1. Cs2 H2 S4 Th1 (P-1), selenium at the sulfur position (next to 2 Th), 1 out of 16: HISS (remark: doubtful: the cell isn't fully relaxed) theoretical width of the largest electronic gap close to EF 3.741 eV, theoretical highest occupied to lowest unoccupied eigenvalue gap 3.741 eV
2. In3Al3P4Sb2 (P1): mTASK theoretical width of the largest electronic gap close to EF 1.024 eV, theoretical highest occupied to lowest unoccupied eigenvalue gap 1.024 eV
3. Cl7 Nb3 Te1, neutral vacant chlorine site (site 3 of 3) in a sheet, 33-atom host supercell: HSE12 theoretical width of the largest electronic gap close to EF 1.419 eV, theoretical highest occupied to lowest unoccupied eigenvalue gap 1.419 eV, net spin magnetization integrated over the cell 1 Bohr magnetons, largest on-site spin moment 0.241 Bohr magnetons
4. CuAu-type CuInS2, germanium at the sulfur position, 1 out of 16: HSE06 theoretical width of the largest electronic gap close to EF 0.571 eV, theoretical highest occupied to lowest unoccupied eigenvalue gap 0.571 eV; vs experiment: undoped CuInS2 (chalcopyrite, I-42d): band gap = 1.55 eV (single crystal, 4.2 K, photoluminescence)
5. defect stannite ZnGa2Se4 (I-42m): r2SCAN+D3(BJ)-ATM theoretical width of the largest electronic gap close to EF 1.639 eV, theoretical highest occupied to lowest unoccupied eigenvalue gap 1.639 eV; vs experiment: band gap = 2.32 eV (defective stannite, single crystal, 298 K, optical absorption)
6. Cd1 Cu2 S3 Se1 Sn1 (Cm): HSE06 (remark: doubtful) theoretical width of the largest electronic gap close to EF 1.080 eV
7. As7 Ga1 In6 (Cm), aluminum at the indium position (site 6 of 6), 1 out of 18: HSE06 theoretical width of the largest electronic gap close to EF 0.417 eV, theoretical highest occupied to lowest unoccupied eigenvalue gap 0.417 eV
8. MgCd2HgTe4 (Amm2): HSE06 theoretical width of the largest electronic gap close to EF 1.192 eV, theoretical highest occupied to lowest unoccupied eigenvalue gap 1.192 eV
9. Br5 Cs2 Nb1 S1 (I4mm), neutral bromine-on-sulfur antisite defect, 36-atom host supercell: TASK theoretical width of the largest electronic gap close to EF 1.572 eV, theoretical highest occupied to lowest unoccupied eigenvalue gap 0.523 eV
10. Mo1 S3 Se1 W1, neutral vacant selenium site in a sheet, 36-atom host supercell: HSE12 theoretical width of the largest electronic gap close to EF 1.991 eV, theoretical highest occupied to lowest unoccupied eigenvalue gap 1.991 eV
11. Ge1 N1 O7 Si1 U2 (P1), distant pair: HSE06 (remark: doubtful) theoretical width of the largest electronic gap close to EF 1.214 eV
12. Ag6 Nb1 S8 Ta1 (P-4m2), neutral niobium-on-silver antisite defect (site 2 of 3), 32-atom host supercell: r2SCAN theoretical width of the largest electronic gap close to EF 0.739 eV, theoretical highest occupied to lowest unoccupied eigenvalue gap 0.613 eV
13. Cd1 O3 Sn1 (R3c), neutral tin-on-cadmium antisite defect, 40-atom host supercell: r2SCAN-L theoretical width of the largest electronic gap close to EF 0.724 eV, theoretical highest occupied to lowest unoccupied eigenvalue gap 0.609 eV; vs experiment: undoped Cd1 O3 Sn1 (perovskite): band gap = 3.0 eV
14. Ba1 Bi1 F1 Mg1 (P4/nmm), silver at the magnesium position, 1 out of 8: r2SCAN+rVV10 theoretical width of the largest electronic gap close to EF 1.249 eV, theoretical highest occupied to lowest unoccupied eigenvalue gap 0.000 eV; vs experiment: undoped Ba1 Bi1 F1 Mg1 (LaOAgS-type (1111) tetragonal, P4/nmm): band gap = 0.9 eV (powder, diffuse reflectance)
15. Mg1 P2 (P4_32_12): r2SCAN0 theoretical width of the largest electronic gap close to EF 2.952 eV, theoretical highest occupied to lowest unoccupied eigenvalue gap 2.952 eV
16. InAl2BP4 (R3m), neutral O interstitial, 32-atom cell: r2SCAN theoretical width of the largest electronic gap close to EF 0.215 eV, theoretical highest occupied to lowest unoccupied eigenvalue gap 0.215 eV
17. Cs1 F4 Sb1 (C2), oxygen at the fluorine position (1-fold site), 1 out of 16: DD-PBE0 (remark: doubtful) theoretical width of the largest electronic gap close to EF 4.680 eV
18. Ge4 Se1 Te3 (Pm), neutral vacant tellurium site (site 2 of 2), 32-atom host supercell: revTPSS theoretical width of the largest electronic gap close to EF 0.322 eV, theoretical highest occupied to lowest unoccupied eigenvalue gap 0.322 eV
19. Ba1 Ca1 Mg1 Te3 (Cmcm): GW (G0W0 from PBEsol) theoretical width of the largest electronic gap close to EF 2.395 eV, theoretical highest occupied to lowest unoccupied eigenvalue gap 2.395 eV
20. Al1 B1 N2 (P3m1): LAK theoretical width of the largest electronic gap close to EF 5.316 eV, theoretical highest occupied to lowest unoccupied eigenvalue gap 5.316 eV
21. SiO2 (P212121), Au substituting for Si (site 2 of 2), 1 in 16: DD-RSH-CAM (remark: doubtful) theoretical width of the largest electronic gap close to EF 4.408 eV; vs experiment: undoped SiO2 (quartz, P3121): band gap = 9.0 eV (approximate)
22. ZnTe (F-43m), S substituting for Te, 1 in 16: HSE06 theoretical width of the largest electronic gap close to EF 2.239 eV, theoretical highest occupied to lowest unoccupied eigenvalue gap 2.239 eV; vs experiment: undoped ZnTe (zinc blende, F-43m): band gap = 2.25 eV
23. Ag1 Al1 O4 Zn2 (I-42m), nitrogen at the oxygen position, 1 out of 20: r2SCAN theoretical width of the largest electronic gap close to EF 0.655 eV, theoretical highest occupied to lowest unoccupied eigenvalue gap 0.655 eV
24. Rb5AuO2Po (P4/mmm): DD-r2SCANH theoretical width of the largest electronic gap close to EF 3.408 eV, theoretical highest occupied to lowest unoccupied eigenvalue gap 3.408 eV